Formula, Symmetry, System, Functional, Remark, Result, experiment
La6CdInC2, P4/mmm, -, MACE-MPA-0 (machine-learned potential), -, lowest ω_opt(Γ) (< 0 if imaginary) -117.8 cm⁻¹, -
Au6 Hg1 Sn1, R-3m, -, DFT (PBEsol), -, calculated band gap E_g 0.00 eV, -
SnGe3S4, Cmmm, -, SevenNet-l3i5 (machine-learned potential), -, formation energy -0.24 eV atom⁻¹, -
Y3Sc2InN6, P3m1, -, r2SCAN+SOC, doubtful: it includes the strain energy of another functional's geometry, formation energy -1.66 eV atom⁻¹, -
Ag3 Au3 Bi2, Pmm2, -, DFT (PBEsol), -, electronic density of states near the Fermi level (within about 0.2 eV) 0.351 states/eV per atom, -
Au2 Cu1 Sn3, C2/m, -, MACE-MPA-0 (machine-learned potential), -, atomic volume 22.4 Å^3/atom, -
Ni2Au2CdGe, P-6m2, -, DFT (PBE), -, electronic density of states near the Fermi level (within about 0.2 eV) 0.626 states/eV per atom, -
As1 Au2 Li2 Sb3 Sn2, Fmm2, -, SevenNet-l3i5 (machine-learned potential), -, atomic volume 26.8 Å^3/atom, -
Ge1 Si1 Ti2, P-6m2, -, DFT (PBEsol), doubtful, electronic density of states near the Fermi level (within about 0.2 eV) 0.485 states/eV per atom, -
LiH (lithium hydride), Fm-3m, -1.5% uniaxial strain parallel to [110], DFT (PBE), -, ρ 0.837 g/cm³; avg. NN distance r_NN 1.984 angstrom; shortest center-to-vertex distance in the H coordination polyhedron 1.984 angstrom; distance from H to its farthest first-shell neighbor 2.003 angstrom; avg. transverse strain ε_T 0.093 %, "unstrained LiH (rock salt, Fm-3m): density = 0.77 g/cm³ (X-ray density)"
Fe2 O3 S3 Y2, P-4m2, -, PW91, doubtful: it includes the strain energy of another functional's geometry, formation energy -1.59 eV atom⁻¹, -
Nb1 S4 W1, -, sheet, DFT (PBEsol), -, electronic density of states near the Fermi level (within about 0.2 eV) 0.444 states/eV per atom, -
Ge1 Sb2 Se2 Te2, -, "sheet, biaxially strained in plane by +3.6%", DFT (LDA), doubtful, conduction band minimum below the vacuum level 6.13 eV, -
Al5NP3As, Imm2, -, DFT (r2SCAN), -, isotropic shear modulus μ (Hill approximation) 55.91 GPa; Hill Young's modulus E_H 141.2 GPa; Voigt-Reuss-Hill Poisson ratio ν_VRH 0.263; Vickers hardness (empirical model) 8.442 GPa; longitudinal sound speed in the polycrystalline material 7.796 km/s, -
Cd1 Te2 Zn1, R3m, -1.2% equibiaxial strain in (0001), DFT (PBE), -, calculated minimum direct energy gap 0.616 eV, -
F6 Mn2 Rb1, Imma, -, PBE+U, -, largest single-site spin moment (m_max) 4.590 μB, -
CsRbSr2I6, P4/mmm, -, DFT (PBE), doubtful: it includes the strain energy of another functional's geometry, formation energy -1.72 eV atom⁻¹, -
K5 Li1 Se3, P-62m, external pressure of 2 GPa, r2SCANh, -, calculated band gap E_g 2.43 eV, -
HgTe, P3221, +1% biaxial strain in the (0001) plane, DFT (PBEsol), without LO-TO splitting, highest phonon wavenumber at q = 0 (without LO–TO splitting) 169 cm⁻¹, "HgTe (zinc blende, F-43m): highest zone-centre phonon = 116 cm⁻¹ (film, 1.5 K, resonant Raman scattering)"
YNbO4 (yttrium orthoniobate), Pmc21, -, HSE06@PBE, -, calculated band gap E_g 4.90 eV, "YNbO4 (monoclinic fergusonite, C2/c): band gap = 4.55 eV (powder, UV-vis diffuse reflectance)"
pyrochlore cadmium osmate, -, -3% uniaxial strain parallel to [111], PET-OMAD-S (machine-learned potential), -, atomic volume 11.7 Å^3/atom, -
Ge3 Si1, P3m1, -, PET-OMAD-S (machine-learned potential), -, atomic volume 22.0 Å^3/atom, -
Al1 Cu2 In1 O4, P-3m1, -, HSEsol, -, calculated band gap E_g 1.87 eV, -
Na5AuO2S, P4/mmm, -2.4% biaxial strain in the (001) plane, DFT (PBE), -, CBM effective mass 0.47 m0, -